With PBE, we obtain for rhombohedral Ti<sub>2</sub>GaCuO<sub>6</sub> [R3] (remark: without LO-TO splitting) a highest optical phonon frequency at Γ of 667 cm-1.
With MACE-MPA-0+D3(BJ) (machine-learned potential), we obtain for tetragonal Pb<sub>2</sub>RbCsBr<sub>6</sub> [P4/mmm] (remark: without LO-TO splitting) a highest optical phonon frequency at Γ of 185 cm-1.
Calculations on Cr2AlVSe6 [R3] with MACE-MPA-0 (machine-learned potential) (remark: without LO-TO splitting) yield a highest optical phonon frequency at Γ of 272 cm-1.
With r2SCAN+D3(BJ), we obtain for rutile MgF2 [P42/mnm] (-2.4% biaxial strain in the (001) plane) (remark: without LO-TO splitting) a highest optical phonon frequency at Γ of 559 cm-1. As measured, unstrained MgF2 (rutile, P42/mnm) has a highest zone-centre phonon of 511.2 cm⁻¹ (single crystal, 300 K, Raman spectroscopy).
With r2SCAN, we obtain for monoclinic Cd<sub>2</sub>Mg<sub>2</sub>SeTe<sub>3</sub> [C2] (remark: without LO-TO splitting) a highest optical phonon frequency at Γ of 274 cm-1.
Calculations on phase III KNO<sub>3</sub> (+2% uniaxial strain along [1-100]) with PBE (remark: without LO-TO splitting) yield a highest optical phonon frequency at Γ of 1342 cm-1.
Calculations on monoclinic Zr<sub>3</sub>Hf<sub>2</sub>S<sub>10</sub> [C2/m] with SevenNet-l3i5 (machine-learned potential) (remark: without LO-TO splitting) yield a highest optical phonon frequency at Γ of 357 cm-1.
With SevenNet-l3i5 (machine-learned potential), we obtain for orthorhombic VGeSi [Fdd2] (remark: without LO-TO splitting) a highest optical phonon frequency at Γ of 400 cm-1.
Calculations on HfZrTiN3 [P-6m2] with PET-OMAD-S (machine-learned potential) (remark: without LO-TO splitting) yield a highest optical phonon frequency at Γ of 666 cm-1.
Calculations on tetragonal TaFeCa<sub>2</sub>O<sub>6</sub> [P4/mmm] with SevenNet-0 (machine-learned potential) (remark: without LO-TO splitting) yield a highest optical phonon frequency at Γ of 748 cm-1.
Calculations on ω-Zr with PET-MAD-S 1.6 (machine-learned potential) (remark: without LO-TO splitting) yield a highest optical phonon frequency at Γ of 155 cm-1.
Calculations on cubic Cd<sub>3</sub>Y [Fm-3m] with PBEsol (remark: without LO-TO splitting) yield a highest optical phonon frequency at Γ of 161 cm-1.
With MACE-MPA-0 (machine-learned potential), we obtain for orthorhombic CsCNSe [Pnma] (remark: without LO-TO splitting) a highest optical phonon frequency at Γ of 2067 cm-1. In experiments on it, the highest zone-centre phonon is 2057 cm⁻¹ (powder, Raman).
Calculations on Bi2O3 [R-3c] with SevenNet-0 (machine-learned potential) (remark: without LO-TO splitting) yield a highest optical phonon frequency at Γ of 478 cm-1.
With PBEsol, we obtain for rhombohedral ZnHgSSe [R3m] (-3.6% uniaxial strain along [0001]) (remark: without LO-TO splitting) a highest optical phonon frequency at Γ of 277 cm-1.
Calculations on orthorhombic ZnMg<sub>5</sub>Se<sub>6</sub> [Cmmm] with PBEsol (remark: without LO-TO splitting) yield a highest optical phonon frequency at Γ of 228 cm-1.